First-principles data

NaNO2 (space group Imm2), +1% uniaxial strain along [010] by PBE+D3 -> volume 13.6 Å³/atom; vs experiment: unstrained NaNO2 (Imm2): volume 13.92 Å³/atom (diffraction)
Zn2GeSnO6 (space group R3) by PBEsol -> energy of formation -1.64 eV/atom
O4TiZr (space group P4/nbm) by MACE-MPA-0+D3(BJ) (machine-learned potential) -> volume 10.7 Å³/atom
Sn5Si9 (space group R3m), +1.2% uniaxial strain along [11-20] by PET-OMAD-S (machine-learned potential) -> energy relative to the unstrained cell 0.874 meV/atom, uniaxial stress, positive in tension 0.954 GPa
Co3La2 (space group Cmce), under uniaxial strain of +2.4% in the [001] direction by PBEsol -> lattice constant a 4.670 Å, lattice constant b 10.00 Å, lattice constant c 7.766 Å, density 8.324 g/cm³, mean distance to the nearest neighbour 2.567 Å, shortest distance from Co to its first shell of neighbours 2.335 Å; vs experiment: Co3La2 (Cmce): a = 4.853, b = 10.35, c = 7.801 Å (on the paper's own axes)
As2CdS6Sn, 2D sheet by PET-MAD-S 1.6 (machine-learned potential) -> energy of formation -0.26 eV/atom
Ge3PbSe4 (space group Pm), (001) plane strained biaxially by +1.5% by GLLB-SC -> calculated band gap 1.59 eV
zinc-blende AlP by PBE (remark: without LO-TO splitting) -> top optical phonon 427 cm-1; vs experiment: zone-centre TO phonon 54.6 meV (300 K)
Mg7Ta (space group Fm-3m), under uniaxial strain of +1% in the [001] direction by EAM (force field) -> volume 21.9 Å³/atom
TaW (space group Cmmm) by MACE-MPA-0 (machine-learned potential) -> energy of formation -0.07 eV/atom
rhombohedral BiAlO3 (space group R3c), -2% biaxial strain in the (0001) plane by PBEsol -> volume 10.6 Å³/atom
Cd2SeTe (space group R3m), (0001) plane strained biaxially by -3% by PBE -> lattice constant a 4.400 Å, lattice constant c 45.49 Å, density 5.636 g/cm³, mean distance to the nearest neighbour 2.723 Å, shortest distance from Cd to its first shell of neighbours 2.668 Å, longest distance from Cd to its first shell of neighbours 2.853 Å
AsHg3P (space group P-6m2) by PBEsol -> density of states within about 0.2 eV of the Fermi level 0.291 states/eV per atom
FeO3Ti (space group R3c) by WC -> net moment 0.80 μB/atom
As3Cr4Na4P (space group Pmm2), under uniaxial strain of +2.4% in the [001] direction by PBEsol -> volume 18.6 Å³/atom
InLiO2 (space group P4/mmm), at 5 GPa by LDA -> density of states within about 0.2 eV of the Fermi level 0.081 states/eV per atom